DFT results

With r²SCAN+D4, we obtain for AcI<sub>3</sub> (space group Cmcm, orthorhombic) a volume of 42 Å³/atom. With DFT-PBE, we obtain for YNiBN (space group P4/nmm, tetragonal) a volume of 12 Å³/atom. With DFT-r2SCAN, we obtain for Ti<sub>2</sub>GaC MAX phase (space group P6<sub>3</sub>/mmc, hexagonal) a volume of 14 Å³/atom. Calculations on PbPoS3 (space group Pnma) with DFT-r2SCAN yield a volume of 27 Å³/atom. Calculations on Ca<sub>3</sub>La<sub>2</sub>Pb<sub>3</sub> (space group P6<sub>3</sub>/mcm, hexagonal) with DFT-r2SCAN yield a volume of 35 Å³/atom. Calculations on Ag<sub>2</sub>Bi<sub>2</sub>SeS<sub>3</sub> (space group R-3m, rhombohedral) with DFT-r2SCAN yield a volume of 23 Å³/atom. Calculations on CrV<sub>4</sub>O<sub>4</sub>F<sub>2</sub> (space group P2/m, monoclinic) with r²SCAN+U yield a volume of 11 Å³/atom. Calculations on MgNi<sub>11</sub> (space group C2/m, monoclinic) with DFT-r2SCAN yield a volume of 11 Å³/atom. Calculations on Pt<sub>5</sub>P<sub>2</sub> (space group C2/c, monoclinic) with DFT-PBE yield a volume of 17 Å³/atom. When SrZnO2 (Pnma) is measured, the volume is 13.90 Å³/atom (diffraction). With r²SCANh, we obtain for SrZnO2 (space group Pnma) a volume of 14 Å³/atom. Calculations on KAg4F4 (space group I4/m) with DFT-r2SCAN yield a volume of 15 Å³/atom. Calculations on CdTiTeO<sub>6</sub> (space group P312, trigonal) with DFT-r2SCAN yield a volume of 12 Å³/atom.